{"compound": "β-silver iodide", "space_group": "P6_3mc, No. 186", "method": "r2SCAN", "rigidity modulus μ of the isotropic aggregate [GPa]": 4.80, "E_iso [GPa]": 13.6, "isotropic transverse contraction ratio": 0.421, "elastic constant C11 [GPa]": 35.2, "elastic constant C12 [GPa]": 26.1, "elastic constant C33 [GPa]": 39.6, "measured": "shear modulus = 4.4 GPa (β), Young's modulus = 12 GPa (β), Poisson's ratio = 0.413 (wurtzite, 298 K, Hill average of measured single-crystal constants, ultrasonic pulse), C11 = 29.3 GPa (wurtzite, 298 K), C12 = 21.3 GPa (295 K), C33 = 35.4 GPa (wurtzite, 298 K)"}